{"formula": "Lu₂RuNi₃", "sg": "R3̄m, #166", "case": "-1.2% biaxial strain in the (10-10) plane", "xc": "WC", "cell volume per atom [Å³/atom]": 14.5}
{"formula": "Cu₂CdSiSTe₃", "sg": "Cm, #8", "xc": "PBEsol", "cell volume per atom [Å³/atom]": 24.9}
{"formula": "Pd₃RuSi₈", "sg": "Pm3̄m, #221", "xc": "HSE06", "cell volume per atom [Å³/atom]": 15.4}
{"formula": "CuO", "sg": "P4₂/mmc, #131", "case": "-1.6% uniaxial strain along [100]", "measured": "unstrained CuO (C2/c): volume = 9.85 Å³/atom (diffraction)", "xc": "LDA", "cell volume per atom [Å³/atom]": 10.2}
{"formula": "Au₂Ge₂BiSb", "sg": "Pm, #6", "case": "+1% uniaxial strain along [001]", "xc": "HSE06", "remark": "doubtful: it relaxed to a cell whose proportions differ from the given one's by over 8%", "cell volume per atom [Å³/atom]": 22.8}
{"formula": "1T-SiTe₂", "xc": "LDA", "cell volume per atom [Å³/atom]": 26.3}
{"formula": "BFCl₂", "sg": "Cmcm, #63", "case": "at 3 GPa", "xc": "PET-OMat-S+D3(BJ) (machine-learned potential)", "cell volume per atom [Å³/atom]": 18.0}
{"formula": "Cd₂Hg₂ZnSe₅", "sg": "Cm, #8", "case": "+1.5% biaxial strain in the (001) plane", "xc": "SG4", "cell volume per atom [Å³/atom]": 27.5}
{"formula": "MgHgS₂", "sg": "R3̄m, #166", "case": "at 2 GPa", "xc": "PET-MAD-S 1.6+D3(BJ) (machine-learned potential)", "cell volume per atom [Å³/atom]": 22.6}
{"formula": "AgAcPH", "sg": "P4/nmm", "xc": "SevenNet-0 (machine-learned potential)", "cell volume per atom [Å³/atom]": 18.8}
{"formula": "Sr₃CaCl₈", "sg": "I4/mmm, #139", "xc": "PBEsol", "cell volume per atom [Å³/atom]": 26.7}
{"formula": "KNaLi2Be4Sb2P2", "sg": "Cm", "xc": "r2SCAN", "cell volume per atom [Å³/atom]": 18.7}